First-principles data

## h-BN, (0001)-plane biaxial strain: +1.5%
RPBE results
calculated energy band gap: 3.48 eV
lab value: unstrained BN (hexagonal, P63/mmc): band gap = 6.0 eV (direct)

## Ge5SiN8 [I-4], (001)-plane biaxial strain: +2%
LAK results
effective mass of electrons: 0.27 m_e

## MgCNi3 [Pm-3m], -1.6% biaxial strain in the (001) plane
SCAN results
D(E) averaged from about 0.2 eV below to about 0.2 eV above EF: 0.826 states/eV per atom

## Li2AuGa [F-43m]
PET-OMAD-S (machine-learned potential) results
minimum optical phonon frequency ω_min at the Γ point (imaginary modes negative): 133.8 1/cm

## Pt2Te3 [R-3m], uniaxially strained by +2.4% along [0001]
PBE+D3(BJ) results
average volume per atom: 23.6 Å^3/atom
lab value: unstrained Pt2Te3 (R-3m): volume = 23.54 Å³/atom (diffraction)

## AgIn2 [Fm-3m]
PBEsol results
D(E) averaged from about 0.2 eV below to about 0.2 eV above EF: 0.357 states/eV per atom
average electron speed at the Fermi level: 12.57 10⁵ m/s

## MnNiSe2 [P-3m1], on the lattice of FeNiSe2
r²SCAN results
remark: doubtful
D(E) averaged from about 0.2 eV below to about 0.2 eV above EF: 0.277 states/eV per atom
average electron speed at the Fermi level: 3.833 10⁵ m/s
spin polarization near the Fermi level: 62.42 %
largest single-site spin moment (m_max): 3.666 μB

## Fe5Co3 [C2/m], (001)-plane biaxial strain: +1.2%
PBEsol results
D(E) averaged from about 0.2 eV below to about 0.2 eV above EF: 0.718 states/eV per atom
spin polarization near the Fermi level: -44.77 %
largest single-site spin moment (m_max): 2.547 μB
mean in-plane normal stress in the tension-positive convention: 4.656 GPa